InLiO$_2$ [No. 166], (11-20)-oriented surface, film 9.5 angstroms in thickness; MACE-MPA-0 (machine-learned potential); surface formation energy 1.3 J m-2
C$_3$HfNbTa [No. 156], titanium incorporated on the hafnium sublattice, substitution level 1/4; PET-OMAD-S (machine-learned potential); substitution energy 0.3 eV
AsCs$_2$PZr [No. 71]; LDA; near-Fermi-level density of states (DOS, window half-width ≈ 0.2 eV) 1.126 states/eV per atom
zinc-blende CdSe [F-43m], neutral Se-on-Cd antisite, 32-atom cell; PBE; average outward displacement of the defect's nearest neighbors 0.051 Å; max. displacement of host atoms 0.137 Å
CuY [No. 221], (110)-oriented surface, film 9.7 angstroms in thickness; LDA; work function φ 3.5 eV
alpha-GeSe [Pnma], sheet, 1 layer; LDA; calculated lowest direct band-gap energy E$_{dir}$ 1.069 eV; vs observed: GeSe (Pnma): smallest direct gap = 1.52 eV (nanostructure, 4 layers, diffuse reflectance)
AlH$_3$ [No. 58], (010)-oriented surface, film 7.4 angstroms in thickness; LDA; ionization potential 6.9 eV
As$_3$Nb$_4$O$_{16}$P [No. 1]; PBEsol; crystallographic density D$_x$ 4.691 g/cm3; avg. NN distance r$_{NN}$ 1.819 Å; lattice constant a 4.894 Å; unit-cell edge length b 5.421 Å; lattice parameter c 11.79 Å; mean bond length at the As site for 3-fold coordination 1.873 Å
CNb [No. 216]; PBE; V/N 14 A^3/atom; vs observed: CNb (Fm-3m): volume = 11.16 Å³/atom (diffraction)
FePd [No. 166], (10-10)-oriented surface, film 6.3 angstroms in thickness; PBE; calculated band gap 0.0 eV
AuMg$_3$ [No. 194], (0001)-oriented surface, film 4.3 angstroms in thickness; r2SCAN+rVV10; work function φ 3.0 eV
Al$_2$As$_4$Ga$_2$InP [No. 8]; PBE; crystallographic density D$_x$ 4.401 g/cm3; avg. NN distance r$_{NN}$ 2.467 Å; lattice constant a 13.56 Å; unit-cell edge length b 4.084 Å; lattice parameter c 9.999 Å; β (conventional cell) 119.5 deg
GeSi2 [C2/m], (001) surface, 11.5 Å film, hydrogen-capped; HSE06@PBE; E$_{vac}$ − E$_{CBM}$ 3.3 eV
Ni$_3$Sn$_4$ [No. 12]; PET-OMat-S (machine-learned potential); V/N 18 A^3/atom; vs observed: volume = 17.86 Å³/atom (diffraction)
Ge$_6$Si$_5$Sn [No. 6], neutral vacancy on the germanium sublattice (site 1 of 6), 24-atom supercell, referenced to the pure elements; PBE; defect formation energy 2.9 eV
1T-SnSe2 [P-3m1], sheet, 3 layers; HSE06@PBE; ionization potential 6.3 eV
monoclinic P$_2$W, (100)-oriented surface, film 3.7 angstroms in thickness; PBEsol; avg. NN distance r$_{NN}$ 2.422 Å; slab thickness d between the centres of the outermost atoms 1.919 Å; smallest interatomic separation 2.417 Å
B32 AlLi, zinc incorporated on the aluminum sublattice, 3.12% Zn-doped; r2SCAN (remark: doubtful); near-Fermi-level density of states (DOS, window half-width ≈ 0.4 eV) 0.093 states/eV per atom
Pb3Sn2S4Se [Cm], neutral Pb vacancy (site 3 of 3), 30-atom cell, from the pure elements; PBE; defect formation energy 1.5 eV
CoMoSi [No. 62]; PBE; near-Fermi-level density of states (DOS, window half-width ≈ 0.4 eV) 0.834 states/eV per atom; G$_{VRH}$ 114.4 GPa; aggregate Young's modulus Y (VRH) 296.6 GPa
Co$_5$Ti [No. 155]; PET-OMat-S (machine-learned potential); bulk modulus B 171 GPa
W2NiCuAl4 [P4/mmm], neutral Ni-on-Cu antisite, 32-atom cell, from the pure elements; PBEsol; defect formation energy -0.4 eV
chalcopyrite AgGaS$_2$ [No. 122], (110)-oriented surface, film 6.1 angstroms in thickness; PBEsol (remark: doubtful: it includes the strain energy of another functional's geometry); surface formation energy 0.4 J m-2
HfTe$_2$ [No. 164], 2D sheet, thickness of 2 layers; LDA; near-Fermi-level density of states (DOS, window half-width ≈ 0.2 eV) 0.285 states/eV per atom
L10 AuCu [No. 123], (110)-oriented surface, film 10.0 angstroms in thickness; WC (remark: doubtful: it includes the strain energy of another functional's geometry); surface formation energy 1.4 J m-2
BiSb$_3$Se$_4$Te$_2$ [No. 6], 2D sheet, 1-layer; r2SCAN+D3(BJ); electron band mass 0.12 m0
In$_2$Li$_2$N$_8$Nb$_3$Ta [No. 21]; PBEsol; V/N 11 A^3/atom
BiSbTe$_3$, neutral bismuth antisite on the antimony site in a sheet, simulation box of 20 atoms; PBE; ionization potential 5.2 eV
As$_2$BaNi$_2$ [No. 12], (001)-oriented surface, film 7.8 angstroms in thickness; PBE; work function φ 4.0 eV
CdZn4S3Se2 [Cm], Br substituting for Se (site 2 of 2), 1 in 6; PBEsol; calculated widest DOS gap near the Fermi level E$_F$ 1.268 eV; calculated ε(lowest unoccupied) − ε(highest occupied) 0.000 eV
GaN, (10-10) thin film, around 8 angstroms thick, outermost gallium swapped out for indium; HSE06@PBE; E$_{vac}$ − E$_{CBM}$ 4.3 eV
CTa, (001) thin film, around 13 angstroms thick, outermost tantalum swapped out for zirconium; PBE; near-Fermi-level density of states (DOS, window half-width ≈ 0.2 eV) 0.306 states/eV per atom